Simulation summary

| formula | space group | case | method | remark | result | measured |
|---|---|---|---|---|---|---|
| calcite CaCO3 | R-3c | at 7.5 GPa | r2SCAN | - | a 4.966 Å; c lattice constant 16.01 Å; mass density 2.917 g cm⁻³; nearest-neighbor distance averaged over all atoms 1.487 Å; shortest C–neighbor distance in the first coordination shell 1.285 Å; longest C–X distance (X = first-shell neighbor) 1.285 Å | CaCO3 (calcite, R-3c) at ambient pressure: a = 4.99, c = 17.1 Å, density = 2.71 g/cm³ (298 K) |
| trigonal PbSn2SSe2 | P-3m1, #164 | - | r2SCAN | - | a 4.244 Å; c lattice constant 10.39 Å; mass density 6.499 g cm⁻³; nearest-neighbor distance averaged over all atoms 2.978 Å | - |
| orthorhombic GeSiO4 | Pmmm, #47 | - | r2SCAN | - | a 2.770 Å; cell length b 6.079 Å; c lattice constant 6.096 Å; mass density 5.330 g cm⁻³; nearest-neighbor distance averaged over all atoms 1.811 Å | - |
| monoclinic beryllium magnesium telluride BeMg3Te4 | Cm, #8 | - | r2SCAN | doubtful: two programs disagree under PBEsol | a 14.72 Å | - |
| orthorhombic tungsten aluminum oxide WAlO4 | Cmmm, #65 | (001) in-plane biaxial strain of -1% | r2SCAN | - | a 6.270 Å; cell length b 6.569 Å; c lattice constant 2.847 Å; mass density 7.783 g cm⁻³; nearest-neighbor distance averaged over all atoms 1.882 Å; shortest Al–neighbor distance in the first coordination shell 1.874 Å | unstrained WAlO4 (C2/m): density = 7.69 g/cm³ (single crystal) |
| cubic LaYRu4 intermetallic | F-43m, #216 | - | PBEsol | - | a 7.535 Å; mass density 9.816 g cm⁻³; nearest-neighbor distance averaged over all atoms 2.813 Å | - |
| Ba2OS | R-3m | - | r2SCAN | - | a 4.204 Å; c lattice constant 20.84 Å; mass density 5.040 g cm⁻³; nearest-neighbor distance averaged over all atoms 2.923 Å | - |
| MgCd2Hg2Se5 | I-4m2 | - | r2SCAN | - | a 4.332 Å; c lattice constant 30.46 Å; mass density 6.070 g cm⁻³; nearest-neighbor distance averaged over all atoms 2.638 Å | - |
| rock-salt HfN | Fm-3m | +1% biaxial strain in the (111) plane | r2SCAN | - | a 4.543 Å; mass density 13.64 g cm⁻³; nearest-neighbor distance averaged over all atoms 2.272 Å; shortest Hf–neighbor distance in the first coordination shell 2.272 Å; longest Hf–X distance (X = first-shell neighbor) 2.272 Å; strain along the (111) plane normal -0.823 % | unstrained HfN (Fm-3m): density = 13840 kg/m³, or 13.84 g/cm³; unstrained HfN (cubic, Fm-3m): a = 4.526 Å |
| Hg4MgSe4Te | Imm2 | - | r2SCAN | - | a 4.423 Å; cell length b 4.423 Å; c lattice constant 30.84 Å; mass density 6.991 g cm⁻³; nearest-neighbor distance averaged over all atoms 2.671 Å | - |
| tetragonal Ir3Zn intermetallic | P4/mmm, #123 | - | r2SCAN | - | a 2.732 Å; c lattice constant 7.522 Å; mass density 18.99 g cm⁻³; nearest-neighbor distance averaged over all atoms 2.691 Å | - |
| eta-AuSn4 | Ccce, #68 | uniaxially strained by +1.5% along [100] | r2SCAN | - | a 6.587 Å; cell length b 11.93 Å; c lattice constant 6.519 Å; mass density 8.714 g cm⁻³; nearest-neighbor distance averaged over all atoms 2.898 Å; shortest Au–neighbor distance in the first coordination shell 2.898 Å | AuSn4 (Ccce): a = 6.516 Å (298 K, Bond X-ray diffractometry, on the paper's own axes); unstrained AuSn4 (η, PtSn4 type, Aea2): density = 9.2 g/cm³ |
| pyrochlore Lu2Ti2O7 | Fd-3m | - | r2SCAN | - | a 9.999 Å; mass density 7.410 g cm⁻³; nearest-neighbor distance averaged over all atoms 2.008 Å; shortest O–neighbor distance in the first coordination shell 1.949 Å; longest O–X distance (X = first-shell neighbor) 2.165 Å | a = 10.026 Å (X-ray diffraction), density = 7290 kg/m³ |
| tetragonal PtS | - | - | r2SCAN | - | a 3.496 Å; c lattice constant 6.112 Å; mass density 10.10 g cm⁻³; nearest-neighbor distance averaged over all atoms 2.322 Å | a = 3.47, c = 6.11 Å (cooperite, tetragonal), density = 10.04 g/cm³ (cooperite, tetragonal) |
| beta-GaN | - | - | r2SCAN | - | a 4.507 Å; mass density 6.074 g cm⁻³; nearest-neighbor distance averaged over all atoms 1.952 Å; average distance d_avg from Ga to the 4 nearest atoms 1.952 Å | a = 4.5 Å (cubic), density = 6.095 g/cm³ (zincblende) |
| GaAlB2P4 | Amm2 | -2% biaxial strain in the (001) plane | HSE06 | - | a 3.413 Å; cell length b 6.820 Å; c lattice constant 10.49 Å; mass density 3.294 g cm⁻³; nearest-neighbor distance averaged over all atoms 2.090 Å; shortest P–neighbor distance in the first coordination shell 2.022 Å | - |
| tetragonal HfTiN2O | I4mm, #107 | (110) in-plane biaxial strain of +0.8% | r2SCAN | - | a 3.891 Å; c lattice constant 10.48 Å; mass density 5.658 g cm⁻³; nearest-neighbor distance averaged over all atoms 1.935 Å; shortest O–neighbor distance in the first coordination shell 1.791 Å; longest O–X distance (X = first-shell neighbor) 1.978 Å | - |
| Ga2NAs | Pmc21 | - | r2SCAN | - | a 3.584 Å; cell length b 6.222 Å; c lattice constant 5.865 Å; mass density 5.799 g cm⁻³; nearest-neighbor distance averaged over all atoms 2.099 Å; average distance d_avg from N to the 4 nearest atoms 2.019 Å | - |
| rhombohedral yttrium lutetium aluminum oxide Y2LuAlO6 | R-3, #148 | - | r2SCAN | - | a 5.603 Å; c lattice constant 13.33 Å; mass density 6.538 g cm⁻³; nearest-neighbor distance averaged over all atoms 2.011 Å; shortest Lu–neighbor distance in the first coordination shell 2.187 Å; longest Lu–X distance (X = first-shell neighbor) 2.187 Å | - |
| tetragonal copper indium manganese selenide Cu2InMnSe4 | I-42m, #121 | - | r2SCAN | - | a 5.731 Å; c lattice constant 11.39 Å; mass density 5.438 g cm⁻³; nearest-neighbor distance averaged over all atoms 2.444 Å | - |
| tetragonal ruthenium germanide Ru2Ge3 | P-4c2, #116 | (001) in-plane biaxial strain of +3% | r2SCAN | - | a 5.909 Å; c lattice constant 9.044 Å; mass density 8.835 g cm⁻³; nearest-neighbor distance averaged over all atoms 2.441 Å; shortest Ru–neighbor distance in the first coordination shell 2.415 Å; longest Ru–X distance (X = first-shell neighbor) 2.721 Å | unstrained Ru2Ge3 (P-4c2): a = 5.67, c = 9.184 Å (diffraction); unstrained Ru2Ge3 (orthorhombic Ru2Ge3 type, Pbcn): density = 9.23 g/cm³ (X-ray density) |
| rhombohedral WSTe | R3m, #160 | (0001) in-plane biaxial strain of -1% | r2SCAN+D3(BJ) | - | a 3.314 Å; c lattice constant 19.95 Å; mass density 9.023 g cm⁻³; nearest-neighbor distance averaged over all atoms 2.515 Å; shortest S–neighbor distance in the first coordination shell 2.420 Å; longest S–X distance (X = first-shell neighbor) 2.420 Å | - |
| trigonal ZrSn2S3Se3 | P3m1, #156 | - | r2SCAN+D3(BJ) | - | a 3.738 Å; c lattice constant 18.18 Å; mass density 4.997 g cm⁻³; nearest-neighbor distance averaged over all atoms 2.619 Å; shortest Sn–neighbor distance in the first coordination shell 2.595 Å; longest Sn–X distance (X = first-shell neighbor) 2.684 Å | - |
| rhombohedral Al4BAs3Sb2 | R3m, #160 | - | r2SCAN | - | a 4.051 Å; c lattice constant 50.03 Å; mass density 4.113 g cm⁻³; nearest-neighbor distance averaged over all atoms 2.413 Å | - |
| trigonal In3GaPAs3 | P3m1, #156 | - | r2SCAN | - | a 4.195 Å; c lattice constant 13.84 Å; mass density 5.274 g cm⁻³; nearest-neighbor distance averaged over all atoms 2.545 Å | - |
| Zr4CdGa | I422 | +2% uniaxial strain along [110] | r2SCAN | - | a 7.018 Å; c lattice constant 5.250 Å; mass density 7.026 g cm⁻³; nearest-neighbor distance averaged over all atoms 2.852 Å; shortest Ga–neighbor distance in the first coordination shell 2.625 Å; longest Ga–X distance (X = first-shell neighbor) 2.991 Å | - |
| monoclinic TaAu5 intermetallic | C2/m, #12 | - | r2SCAN | - | a 12.31 Å; cell length b 2.875 Å; c lattice constant 6.180 Å; mass density 18.31 g cm⁻³; nearest-neighbor distance averaged over all atoms 2.842 Å; conventional-cell β 104.9 degrees | - |
| LaIr2B2N | I4/mmm | - | r2SCAN | - | a 3.896 Å; c lattice constant 10.12 Å; mass density 12.09 g cm⁻³; nearest-neighbor distance averaged over all atoms 1.936 Å | - |
| BaMgAl3 | F222 | - | r2SCAN | - | a 6.542 Å; cell length b 6.540 Å; c lattice constant 11.79 Å; mass density 3.195 g cm⁻³; nearest-neighbor distance averaged over all atoms 2.910 Å; average distance d_avg from Al to the 4 nearest atoms 2.793 Å | - |
| monoclinic potassium silver gold chloride K3Ag2AuCl6 | C2/m, #12 | - | PBEsol | - | a 8.350 Å; cell length b 14.38 Å; c lattice constant 7.885 Å; mass density 2.771 g cm⁻³; nearest-neighbor distance averaged over all atoms 2.488 Å; conventional-cell β 110.0 degrees | - |
| Rb | I4/mmm | - | r2SCAN | doubtful | a 5.788 Å | - |
| CsTlI2 | R3m | - | r2SCAN | - | a 5.130 Å; c lattice constant 26.70 Å; mass density 4.839 g cm⁻³; nearest-neighbor distance averaged over all atoms 3.634 Å; average distance d_avg from Cs to the 6 nearest atoms 3.850 Å | - |